At the HISS+SOC level, Nb6NiAu (#200) shows a computed electronic band gap of 0.0 eV.
At the r2SCAN level, Ni3InSnS2 (R-3m) (-0.75% biaxial strain in the (0001) plane) shows an a-axis lattice constant of 5.357 Å, a c-axis length of 13.40 Å, a ρ of 7.086 g/cm^3, a mean nearest-neighbour distance of 2.319 Å, a shortest In–neighbor distance in the first coordination shell of 2.717 Å and a maximum distance from In to its first-shell neighbors of 2.717 Å.
Measurements on unstrained FeAl (Pm-3m) find a band gap of 0 eV (metallic, no gap). At the HISS level, FeAl (iron monoaluminide) (#221) (uniaxial [110] strain of -1%) shows a computed electronic band gap of 0.0 eV.
According to HSEsol, ZnSnSeTe (#156) (lattice fixed to that of CdSnSeTe) has a computed smallest valence-to-conduction band gap at the same k-point of 0.434 eV.
At the MVS level, Ca3W2N6 (I4/mmm) (+2% biaxial strain in the (001) plane, other dimensions held) shows a DOS within ~0.4 eV of E_F of 0.073 states/eV per atom.
At the r2SCAN level, BaAg2SbSi (#107) shows a ρ of 6.821 g/cm^3, a mean nearest-neighbour distance of 2.809 Å, an a-axis lattice constant of 4.671 Å, a c-axis length of 11.22 Å and an average distance from the Sb site to its 5 nearest neighbors of 2.871 Å.
At the MGGAC level, Co2CuIn (#123) shows a DOS within ~0.2 eV of E_F of 0.460 states/eV per atom, a spin polarization around the Fermi energy of -31.86 % and a maximum spin magnetic moment on a single atom of 1.808 Bohr magnetons.
At the HSE06+D3(BJ) level, C8H18N2Te4 (#12) (-1.5% biaxial strain parallel to (100)) shows a computed electronic band gap of 1.3 eV.
At the HSE06+D3 level, SnGeSSe3 (P3m1) (+2.4% biaxial strain in the (0001) plane, other dimensions held) shows a computed smallest valence-to-conduction band gap at the same k-point of 1.065 eV, a strain-induced change in total energy of 12.40 meV atom⁻¹ and an average in-plane normal stress (+ tensile, − compressive) of 3.289 GPa.
At the r2SCAN level, CrPtF6 (#2) (spins antiparallel between neighbouring (001) planes) (remark: doubtful: the run may have ended in a false, metastable or unconverged electronic or spin state) shows a total magnetic moment per atom of 0.0 μB/atom.
At the r2SCAN level, Sr3MoO6 (#12) (P = 5 GPa) shows a computed smallest valence-to-conduction band gap at the same k-point of 2.890 eV.
At the PBEsol level, Cs2LiRhF6 (#164) shows a lowest q = 0 optical phonon frequency ν_opt (minus sign if imaginary) of 37.50 cm⁻¹.
At the PBEsol level, Sr2FeCrSe6 (#225) (P = 2 GPa) shows an atomic volume of 22 Å³/atom.
At the r²SCAN+rVV10 level, NbPt3S8 (#164) (+2.4% biaxial strain parallel to (0001)) shows a DOS within ~0.4 eV of E_F of 0.217 states/eV per atom.
At the PET-OMat-S (machine-learned potential) level, MnRu2In3 (#123) shows a formation enthalpy of 0.1 eV per atom.
At the PBEsol level, CrCu3 (Pm-3m) (on the lattice of CrIr3) shows a DOS within ~0.2 eV of E_F of 0.550 states/eV per atom, a mean carrier speed at the Fermi energy of 4.517 10⁵ m/s, a spin polarization around the Fermi energy of -3.05 % and a maximum spin magnetic moment on a single atom of 3.474 Bohr magnetons.
According to r²SCAN+rVV10, WPdNi2Ge2 (P4mm) has a formation enthalpy of -0.1 eV per atom.
According to PBEsol, Mo4Ni (#69) has a formation enthalpy of 0.0 eV per atom.
At the PET-OMAD-S+D3(BJ) (machine-learned potential) level, BPH5Br (#36) shows an atomic volume of 13 Å³/atom.
According to TASK, CBrAs (R3m) (-1% biaxial strain in the (0001) plane) has an orientationally averaged effective hole mass (harmonic average) of 1.578 m0.
According to HSE03, Ta3MoC4 (#166) has a DOS within ~0.2 eV of E_F of 0.302 states/eV per atom.
According to PET-MAD-S 1.6+D3(BJ) (machine-learned potential), InGaAlTe3 (#8) has an atomic volume of 32 Å³/atom.
According to LDA, Ti2Mn2Ir2GaAl (#115) has a formation enthalpy of -0.6 eV per atom.
According to vdW-DF-cx+U+SOC, L21 GdAg2In (shear strain of +4.5% between the [110] and [001] directions) has a DOS within ~0.2 eV of E_F of 0.360 states/eV per atom, a maximum spin magnetic moment on a single atom of 6.883 Bohr magnetons and a highest atom-resolved orbital moment m_L in absolute value of 0.001 Bohr magnetons.
At the PBEsol level, NbMnAl (P63/mmc) (spins alternating (11-20) planes) shows a total magnetic moment per atom of 0.0 μB/atom.
According to PET-OMat-S (machine-learned potential), Sr2Cu2HfSe5 (C2/m) has an atomic volume of 24 Å³/atom.
According to vdW-DF2, Hf2TiIrO8 (C2/m) has a DOS within ~0.4 eV of E_F of 0.323 states/eV per atom, a spin polarization around the Fermi energy of -36.53 % and a maximum spin magnetic moment on a single atom of 0.570 Bohr magnetons.
According to PBEsol, MnFe (Pmma) has a DOS within ~0.2 eV of E_F of 1.161 states/eV per atom and a mean carrier speed at the Fermi energy of 3.106 10⁵ m/s.
At the r2SCAN level, NbMo2Ru3 (#187) shows a DOS within ~0.2 eV of E_F of 0.943 states/eV per atom.
At the PET-OMat-S (machine-learned potential) level, Sn6GeC5 (#156) (remark: without LO-TO splitting) shows a maximum zone-center phonon frequency (no LO-TO splitting) of 1190 cm⁻¹.
At the mBJ level, α-PbO2 (Pbcn) (-2.4% uniaxial strain along [100], other dimensions held) shows a computed smallest valence-to-conduction band gap at the same k-point of 0.164 eV.
At the PET-OMat-S+D3(BJ) (machine-learned potential) level, SrCaZnP2 (#36) shows an atomic volume of 23 Å³/atom.